DFT results

Task: estimate the PET-OMat-S (machine-learned potential) result for Nb4N2SnS (P-6m2).
Answer: elastic stiffness constant C44 83.73 GPa, ν_VRH 0.319, longitudinal wave velocity of the polycrystalline aggregate 5.441 km s⁻¹, transverse acoustic velocity v_T in polycrystalline form 2.807 km s⁻¹ and elastic Debye temperature θ_D 380.4 K

Task: estimate the BLYP result for orthorhombic LaNiRu (#74).
Answer: calculated band gap 0.0 eV

Q: What does MACE-MPA-0 (machine-learned potential) give for tetragonal CoIrNiTa (#119)?
A: The bulk modulus K is 246 GPa.

Q: What does vdW-DF3-opt2 give for tetragonal AgBeCuGeSe4 (#82)?
A: The average volume per atom is 22 Å3/atom.

Task: estimate the PET-OMAD-S (machine-learned potential) result for monoclinic Pb5S4Te (#12).
Answer: average volume per atom 27 Å3/atom

Q: What does M08-HX give for Zn5NiO6 (C2/m)?
A: The maximum atom-resolved spin moment is 1.775 μ_B.

Task: estimate the r2SCAN meta-GGA result for lithium niobate-type MgO3Ti ((10-10) plane strained biaxially by -1%).
Answer: average volume per atom 10 Å3/atom
Experiment gives unstrained MgO3Ti (R-3) a volume of 10.25 Å³/atom (diffraction).

Task: estimate the DFT-LDA result for Ti3TeSe (Cmcm).
Answer: DOS near E_F (about ±0.4 eV) 0.783 states/eV per atom and largest normal-mode wavenumber at the simulation cell's Brillouin-zone center 316.5 cm-1

Q: What does GGA-PBEsol give for monoclinic Mg2O4Sn (#12)?
A: The calculated min. direct gap is 2.761 eV.

Task: estimate the DFT-LDA result for rhombohedral AgF6Re (#148).
Answer: DOS near E_F (about ±0.2 eV) 0.883 states/eV per atom, spin polarisation in the vicinity of the Fermi level 100 % and maximum atom-resolved spin moment 1.560 μ_B

Task: estimate the HSE06 hybrid DFT result for tetragonal Cu2GaPd (#123) (remark: doubtful: differences from other cells or methods may come from unequal k-meshes, smearings or other settings).
Answer: lowest zone-centre optic mode frequency (negative when imaginary) 126.0 cm-1

Q: What does SevenNet-0 (machine-learned potential) give for monoclinic Au2Mn (#12)?
A: The largest normal-mode wavenumber at the simulation cell's Brillouin-zone center is 186.6 cm-1.

Q: What does HSE06 hybrid DFT give for cubic Au3N (#221)?
A: The bulk modulus K is 108 GPa.

Q: What does HISS give for tetragonal GaNi2Pt (#123) (remark: doubtful: it relaxed to a cell whose proportions differ from the given one's by over 8%)?
A: The magnetic moment per atom is 0.4 μ_B/atom.

Q: What does r2SCAN meta-GGA give for tetragonal SnZr (#123)?
A: The theoretical density is 7.815 g cm⁻³, the mean nearest-neighbour (NN) spacing is 3.129 angstrom, the cell length a is 3.228 angstrom, the lattice parameter c is 4.280 angstrom and the Sn-site bond length averaged over the 12 nearest neighbours is 3.162 angstrom.

Task: estimate the GGA-PBEsol result for trigonal S3SeTe4Zn8 (#156) (remark: doubtful: the gap is so narrow that the bands may be inverted).
Answer: average electron effective mass 0.11 m_e